C44, by material and method

### pyrite FeS2
| source | value | notes |
|---|---|---|
| DFT (PBEsol) | 124.1 GPa | calculated |
| DFT (LDA) | 133 GPa | calculated |
| PBE0 | 120 GPa | calculated |
| lab | 105.5 GPa | pyrite, single crystal |

### tiemannite (HgSe)
| source | value | notes |
|---|---|---|
| DFT (LDA) | 23.03 GPa | calculated |
| DFT (r2SCAN) | 21.24 GPa | calculated |
| DFT (PBEsol) | 22.3 GPa | calculated |
| lab | 22 GPa | cubic |
| lab | 22.7 GPa | zinc blende, 292 K, ultrasound |
| lab | 23.07 GPa | 0 K, 10 MHz ultrasonic pulse-echo |

### Bi2Te3 (R-3m)
| source | value | notes |
|---|---|---|
| DFT (LDA) | 39.47 GPa | calculated |
| GFN1-xTB (tight binding) | 33.85 GPa | calculated |
| MACE-MPA-0+D3(BJ) (machine-learned potential) | 25.58 GPa | calculated |
| lab | 27.38 GPa | single crystal, 300 K |
| lab | 25 GPa | Brillouin scattering near the c axis |
| lab | 27.4 GPa | at room temperature, on a single crystal |

### Cu2MnAl Heusler alloy (Fm-3m)
| source | value | notes |
|---|---|---|
| DFT (r2SCAN) | 113 GPa | calculated |
| lab | 94 GPa | bcc, 298 K |
| lab | 94.1 GPa | 300 K, sound velocities |

### fcc Th
| source | value | notes |
|---|---|---|
| DFT (r2SCAN) | 59.8 GPa | calculated |
| PET-MAD-S 1.6 (machine-learned potential) | 45.25 GPa | calculated |
| lab | 47.8 GPa | single crystal, 298 K, adiabatic |
| lab | 45.5 GPa | single crystal, 298 K |
| lab | 49.6 GPa | single crystal, 200 K |
| lab | 48.2 GPa | single crystal, 280 K |

### NbP (I41md)
| source | value | notes |
|---|---|---|
| DFT (r2SCAN) | 108.3 GPa | calculated |
| DFT (PBE) | 100 GPa | calculated |
| DFT (LDA) | 103.3 GPa | calculated |
| lab | 109 GPa | tetragonal non-centrosymmetric, single crystal, 77 K, ultrasound pulse-echo |

### spinel Mg2SiO4
| source | value | notes |
|---|---|---|
| DFT (PBEsol) | 127.7 GPa | calculated |
| MACE-MPA-0 (machine-learned potential) | 121.2 GPa | calculated |
| DFT (r2SCAN) | 140 GPa | calculated |
| lab | 126 GPa | γ, ringwoodite, spinel, 298 K |

### GaSe (P-6m2)
| source | value | notes |
|---|---|---|
| PBE+D3(BJ) | 10.61 GPa | calculated |
| r²SCAN+rVV10 and r²SCAN | 9.4 GPa | calculated |
| DFT (LDA) | 9.18 GPa | calculated |
| lab | 10.4 GPa | Brillouin scattering by Chiang et al. |
| lab | 9 GPa | 295 K, ultrasound |
| lab | 10.5 GPa | ε, single crystal, Brillouin scattering |